Simulation summary

[SevenNet-0 (machine-learned potential)] Al6P5As (P-4m2): volume = 21.2 Å³ per atom
[DFT (PBEsol)] Y2PICl2 (Pmmm): formation energy = -1.58 eV per atom
[TPSS] NiFeReTi (P4mm): net magnetic moment = 0.35 μB per atom
[DFT (PBEsol)] Zn3Mn (Pm-3m) (remark: not the ground state): bulk modulus = 103 GPa
[DFT (r2SCAN)] Pd2Pt2GeSi (Cm), uniaxial strain ε = +2.4% along [010]: lattice constant a = 7.197 Å, lattice constant b = 4.051 Å, lattice constant c = 13.26 Å, density = 12.16 g/cm³, mean distance to the nearest neighbour = 2.446 Å, shortest distance from Pd to its first shell of neighbours = 2.411 Å
[DFT (PBE)] GaSc2N3 (Immm): longest distance from Ga to its first shell of neighbours = 2.258 Å
[r2SCAN+rVV10] BiSbTe3 (Cm) (remark: doubtful: it includes the strain energy of another functional's geometry): energy relative to the P2/m order = 1.514 meV/atom
[PET-OMAD-S (machine-learned potential)] Be2C (Fm-3m), -2.25% uniaxial strain along [111]: volume = 6.6 Å³ per atom [expt.: unstrained Be2C (Fm-3m): volume = 6.77 Å³/atom (diffraction)]
[DFT (r2SCAN)] GaAlNAs (Cm), Cm chemical order, 56% hetero-pairs: formation energy = -0.44 eV per atom
[DFT (LDA)] Sc2H3P3O9 (P63/m), biaxially strained by +3.6% in the (0001) plane, cell otherwise fixed: theoretical smallest direct gap = 4.369 eV
[GFN1-xTB (tight binding)] ordered W0.25Mo0.75S2 (Imm2), biaxially strained by +1% in the (010) plane, cell otherwise fixed (remark: doubtful: it relaxed to a cell whose proportions differ from the given one's by over 8%): hole mass (harmonic mean over directions) = 0.920 m_e, energy relative to the unstrained cell = 2.207 meV/atom, mean in-plane stress, positive in tension = 1.972 GPa
[GLLB-SC] β-cristobalite silica (Fd-3m) (remark: doubtful): hole mass (harmonic mean over directions) = 1.404 m_e
[DFT (r2SCAN)] WO3 (P4/nmm), -1.5% biaxial strain in the (100) plane (remark: doubtful): mean electron effective mass = 0.27 electron masses [expt.: unstrained WO3 (P21/c): electron mass = 0.9 m_e (298 K, approximate value)]
[PET-OMat-S (machine-learned potential)] CdKI3 (Pm-3m): volume = 43.1 Å³ per atom
[DFT (PBEsol)] cubic lead zirconate (Pm-3m) (remark: doubtful: it includes the strain energy of another functional's geometry): energy relative to the Amm2 structure = 21.01 meV/atom
[CHGNet 0.3.0 (machine-learned potential)] Heusler MnPd2Ge (Fm-3m), +1.5% biaxial strain in the (001) plane: volume = 15.1 Å³ per atom